Computed values

PtCo₃Al₄ in P4/mmm | r2SCAN meta-GGA | cell length a 2.801 angstrom | c 12.27 angstrom | ρ 8.277 g/cm^3 | average nearest-neighbor distance 2.479 angstrom | distance from platinum to the closest atom in its first coordination shell 2.681 angstrom | first-shell Pt bond distance (max.) 2.801 angstrom
Ti₃PbO in Cmcm | SevenNet-0 (machine-learned potential) (remark: doubtful: it relaxed to a cell whose proportions differ from the given one's by over 8%) | G_H 36.11 GPa | E_Hill 99.03 GPa | polycrystalline Poisson's ratio ν (Hill average) 0.371 | longitudinal wave speed c_L in a polycrystal 4.738 km s⁻¹ | polycrystalline transverse sound velocity 2.146 km s⁻¹ | Debye temperature derived from elastic moduli 288.7 K
TaFeGa₅ in P4/mmm, -0.75% biaxial strain in the (001) plane | DFT-LDA | cell volume per atom 15 Å³ per atom
UPtSn in P6̄2m | HISS | magnetic moment 1.0 Bohr magnetons per atom
rhombohedral Ba₂BiSbO₆, -1% biaxial strain in the (0001) plane | HSE06 hybrid DFT | calculated band-gap energy 2.9 eV
Fe₃Co₃Ni₄ in P3m1 | r2SCAN meta-GGA | magnetic moment 1.6 Bohr magnetons per atom [experiment: Fe3Co3Ni4 (alloy, Fm-3m): saturation moment per atom 1.459 μB (saturation magnetisation from 60-300 K extrapolated to 0 K)]
Cu2ZnO4 in Fd-3m | DFT-LDA | N(E) within ~0.4 eV of E_F 0.714 states/eV per atom | spin polarization P close to the Fermi level 4.51 % | maximum spin magnetic moment on a single atom 0.627 μB
CoPt₇Si₂ in I4/mmm | r2SCAN meta-GGA | heat of formation -0.5 eV/atom
Al₃Cu₄ in I4/mmm, +0.5% uniaxial strain along [001] | GGA-PBEsol | N(E) within ~0.2 eV of E_F 0.193 states/eV per atom | energy relative to the unstrained structure 0.084 meV atom⁻¹
litharge (PbO), +6.75% shear strain between [100] and [001] | optB86b-vdW | m_e* 0.32 m₀
LuCuSb₂ in P4/nmm | r2SCAN meta-GGA | cell volume per atom 22 Å³ per atom
YCuF₆ in R3̄m | r2SCAN meta-GGA (remark: doubtful) | directional harmonic mean hole mass ⟨1/m_h*⟩⁻¹ 1.459 m₀